{"compound": "diaspore (aluminium oxide hydroxide)", "space_group": "Pnma", "method": "AM05", "bulk modulus [GPa]": 157, "expt.": "bulk modulus = 145.3 GPa (ultrasonics by Haussühl)"}
{"compound": "lanthanum copper oxyselenide", "space_group": "P4/nmm", "system": "at the r2SCAN geometry", "method": "HSE06", "calculated Eg (direct) [eV]": 2.72, "expt.": "band gap = 2.8 eV (direct)"}